First-principles data

compound  symmetry  case  experimental value  functional  result
rhombohedral Co3 Fe3 Si2  R3m  +0.5% biaxial strain parallel to (0001)  -  LDA  lattice parameter a 3.899 angstrom; lattice parameter c 18.96 angstrom; mass per unit volume 7.993 g/cm3; average distance from each atom to its closest neighbor 2.366 angstrom; minimum distance from Co to its nearest neighbors 2.356 angstrom; d_max from Co to its first coordination shell 2.399 angstrom
tetragonal Ba2 Fe1 Nb1 O6  P4/mmm  P4/mmm-type order, 67% pairs of dissimilar atoms  -  PBEsol  lattice parameter a 4.037 angstrom; lattice parameter c 8.006 angstrom; mass per unit volume 6.610 g/cm3; average distance from each atom to its closest neighbor 2.156 angstrom
orthorhombic Al1 Cd1 In1 O4  Imma  +4.5% biaxial strain parallel to (001)  -  PBE  lattice parameter a 6.355 angstrom; lattice parameter b 6.712 angstrom; lattice parameter c 8.488 angstrom; mass per unit volume 5.838 g/cm3; average distance from each atom to its closest neighbor 2.029 angstrom; minimum distance from O to its nearest neighbors 1.903 angstrom
L12 AuCu₃  -  at a pressure of 8 GPa  AuCu3 (L1_2, Pm-3m) at ambient pressure: a = 3.75 Å  PBEsol  lattice parameter a 3.664 angstrom; mass per unit volume 13.09 g/cm3; average distance from each atom to its closest neighbor 2.591 angstrom; minimum distance from Cu to its nearest neighbors 2.591 angstrom; d_max from Cu to its first coordination shell 2.591 angstrom; dilatation ΔV/V -4.116 %
orthorhombic O5 Sn2 Zn1  Cmcm  -  -  PBE  lattice parameter a 3.992 angstrom; lattice parameter b 10.50 angstrom; lattice parameter c 10.42 angstrom; mass per unit volume 5.818 g/cm3; average distance from each atom to its closest neighbor 2.036 angstrom
chalcopyrite CuGaSe2  I-42d  -  a = 5.618, c = 11.01 Å (chalcopyrite, 298 K), density 5.57 g/cm³ (chalcopyrite, X-ray density, X-ray diffraction)  PBEsol  lattice parameter a 5.575 angstrom; lattice parameter c 11.08 angstrom; mass per unit volume 5.616 g/cm3; average distance from each atom to its closest neighbor 2.397 angstrom; d_min(Cu–any atom) 2.385 angstrom
tetragonal Co1 Fe1 Li2 P2  P-4m2  +1% biaxial strain parallel to (001)  -  PBE  lattice parameter a 3.710 angstrom; lattice parameter c 5.802 angstrom; mass per unit volume 3.963 g/cm3; average distance from each atom to its closest neighbor 2.343 angstrom; minimum distance from Li to its nearest neighbors 2.593 angstrom; d_max from Li to its first coordination shell 2.736 angstrom
monoclinic ordered Hf₀.₂₅Zr₀.₅Ti₀.₂₅O₂  Cm  at a pressure of 8 GPa  -  PBE  lattice parameter a 10.96 angstrom; lattice parameter b 3.939 angstrom; lattice parameter c 7.854 angstrom; mass per unit volume 5.633 g/cm3; average distance from each atom to its closest neighbor 1.994 angstrom; minimum distance from Hf to its nearest neighbors 2.017 angstrom
In2GaAlO6  R3  -0.75% biaxial strain in the (11-20) plane  -  PBEsol  lattice parameter a 5.187 angstrom; lattice parameter c 13.49 angstrom; mass per unit volume 6.650 g/cm3; average distance from each atom to its closest neighbor 1.952 angstrom; minimum distance from Al to its nearest neighbors 1.884 angstrom; d_max from Al to its first coordination shell 1.992 angstrom
BiIn3O6  R3  +1% biaxial strain in the (0001) plane  -  PBEsol  lattice parameter a 5.700 angstrom; lattice parameter c 14.53 angstrom; mass per unit volume 7.913 g/cm3; average distance from each atom to its closest neighbor 2.167 angstrom; minimum distance from In to its nearest neighbors 2.126 angstrom; d_max from In to its first coordination shell 2.276 angstrom
orthorhombic Nb3 O8 Ti1  Cmmm  uniaxial strain ε = -4.5% along [010]  -  PBE  lattice parameter a 6.778 angstrom; lattice parameter b 6.598 angstrom; lattice parameter c 6.132 angstrom; mass per unit volume 5.505 g/cm3; average distance from each atom to its closest neighbor 1.993 angstrom; minimum distance from Ti to its nearest neighbors 1.916 angstrom
vacancy-ordered double perovskite Cs₂PbCl₆  Fm-3m  at a pressure of 1.5 GPa  Cs2PbCl6 (K2PtCl6 type (J1_1), Fm-3m) at ambient pressure: a = 10.44 Å  PBE  lattice parameter a 10.38 angstrom; mass per unit volume 4.071 g/cm3; average distance from each atom to its closest neighbor 2.807 angstrom; minimum distance from Cl to its nearest neighbors 2.560 angstrom; d_max from Cl to its first coordination shell 2.560 angstrom; dilatation ΔV/V -11.57 %
CoNiGeSi  Pmc21  -1% uniaxial strain along [001]  -  PBEsol  lattice parameter a 3.272 angstrom; lattice parameter b 5.778 angstrom; lattice parameter c 5.187 angstrom; mass per unit volume 7.396 g/cm3; average distance from each atom to its closest neighbor 2.280 angstrom; minimum distance from Ge to its nearest neighbors 2.313 angstrom
rhombohedral Ge2 Ni9 Si3 Sm4  R-3m  -  -  PBE  lattice parameter a 5.292 angstrom; lattice parameter c 34.09 angstrom
monoclinic ordered YAlGe₀.₅Si₀.₅  C2/m  +3% biaxial strain parallel to (100)  -  PBE  lattice parameter a 15.62 angstrom; lattice parameter b 4.157 angstrom; lattice parameter c 10.71 angstrom; mass per unit volume 4.357 g/cm3; average distance from each atom to its closest neighbor 2.821 angstrom; minimum distance from Si to its nearest neighbors 2.722 angstrom
monoclinic As2 In7 N2 P3  Cm  -  -  PBEsol  lattice parameter a 13.29 angstrom; lattice parameter b 4.021 angstrom; lattice parameter c 11.96 angstrom; mass per unit volume 5.609 g/cm3; average distance from each atom to its closest neighbor 2.389 angstrom; lattice parameter β (conventional cell) 94.94 °
rhombohedral Al2 B2 Ba1 O7  R32  -1.5% biaxial strain parallel to (0001)  unstrained Al2 B2 Ba1 O7 (R32): a = 5.001, c = 24.378 Å  PBEsol  lattice parameter a 4.941 angstrom; lattice parameter c 24.95 angstrom; mass per unit volume 3.068 g/cm3; average distance from each atom to its closest neighbor 1.560 angstrom; minimum distance from O to its nearest neighbors 1.372 angstrom; d_max from O to its first coordination shell 1.685 angstrom
In3AlO6  R3  +1.5% uniaxial strain along [1-100]  -  PBEsol  lattice parameter a 5.389 angstrom; lattice parameter c 14.01 angstrom; mass per unit volume 6.678 g/cm3; average distance from each atom to its closest neighbor 1.997 angstrom; minimum distance from Al to its nearest neighbors 1.909 angstrom; d_max from Al to its first coordination shell 1.998 angstrom
tetragonal Fe1 Mn2 Ni1  P4/mmm  -  -  PBE  lattice parameter a 2.880 angstrom; lattice parameter c 11.44 angstrom; mass per unit volume 7.859 g/cm3; average distance from each atom to its closest neighbor 2.477 angstrom
CoNiSi2  Pmn21  -1.5% biaxial strain in the (100) plane  -  PBEsol  lattice parameter a 3.225 angstrom; lattice parameter b 5.088 angstrom; lattice parameter c 5.634 angstrom; mass per unit volume 6.243 g/cm3; average distance from each atom to its closest neighbor 2.251 angstrom; minimum distance from Si to its nearest neighbors 2.237 angstrom
HfZrTaN3  P3m1  -  -  PBE  lattice parameter a 3.201 angstrom; lattice parameter c 15.60 angstrom; mass per unit volume 11.82 g/cm3; average distance from each atom to its closest neighbor 2.242 angstrom; minimum distance from Hf to its nearest neighbors 2.238 angstrom; d_max from Hf to its first coordination shell 2.277 angstrom
rhombohedral Ga1 In1 O3  R-3  -  -  r2SCAN  lattice parameter a 5.238 angstrom; lattice parameter c 14.14 angstrom; mass per unit volume 6.895 g/cm3; average distance from each atom to its closest neighbor 1.989 angstrom; minimum distance from Ga to its nearest neighbors 1.958 angstrom; d_max from Ga to its first coordination shell 2.069 angstrom
orthorhombic ordered Sn₀.₅Si₀.₅O₂  Cmmm  -  -  PBEsol  lattice parameter a 6.273 angstrom; lattice parameter b 6.435 angstrom; lattice parameter c 2.954 angstrom; mass per unit volume 5.871 g/cm3; average distance from each atom to its closest neighbor 1.838 angstrom
rhombohedral Hf3 N8 Si3  R3  uniaxial strain ε = +1.5% along [0001]  -  PBE  lattice parameter a 9.210 angstrom; lattice parameter c 6.814 angstrom; mass per unit volume 7.283 g/cm3; average distance from each atom to its closest neighbor 1.812 angstrom; minimum distance from Hf to its nearest neighbors 1.970 angstrom; d_max from Hf to its first coordination shell 2.244 angstrom